Calculated properties

Q: What does HSE06 give for HfZn$_5$ in Cmmm, No. 65?
A: The average volume per atom is 16 A^3/atom.

Task: estimate the PBEsol result for ordered Sn$_{0.9}$Si$_{0.1}$ in R3m, No. 160 (+3% equibiaxial strain in (0001)).
Answer: average volume per atom 35 A^3/atom

Task: estimate the PBEsol result for Ru$_2$TiAl$_3$ in Amm2, No. 38 (remark: doubtful: it relaxed to a cell whose proportions differ from the given one's by over 8%).
Answer: average volume per atom 14 A^3/atom

Task: estimate the PET-OMat-S (machine-learned potential) result for rubidium tellurate in I4/mmm, No. 139.
Answer: average volume per atom 17 A^3/atom

Task: estimate the SOGGA11 result for TiSi2C3 in P63mc (+2% uniaxial strain along [0001]).
Answer: average volume per atom 11 A^3/atom

Q: What does optPBE-vdW give for GaGeSb in R$\bar{3}$m, No. 166?
A: The average volume per atom is 28 A^3/atom.

Task: estimate the r²SCAN+rVV10 result for TaOs$_3$ in Pm$\bar{3}$m, No. 221.
Answer: average volume per atom 15 A^3/atom

Q: What does r2SCAN give for LaLuAg$_2$Cu$_2$Zn$_6$ in Imm2, No. 44 (-1.6% equibiaxial strain in (010))?
A: The average volume per atom is 17 A^3/atom.

Q: What does LDA give for alpha-tin monosulfide (-1% equibiaxial strain in (100))?
A: The average volume per atom is 23 A^3/atom.
In the lab, unstrained SnS (Pnma) shows a volume of 24.54 Å³/atom (diffraction).

Q: What does r2SCAN give for Mn$_2$PtGe in P4/mmm, No. 123 (-1.2% [100] uniaxial strain)?
A: The average volume per atom is 15 A^3/atom.

Q: What does AM05 give for SrMgRh$_2$Ge$_2$ in P$\bar{3}$m1, No. 164?
A: The average volume per atom is 19 A^3/atom.

Task: estimate the PET-MAD-S 1.6 (machine-learned potential) result for Nb$_3$V$_2$Cr in Cmmm, No. 65.
Answer: average volume per atom 16 A^3/atom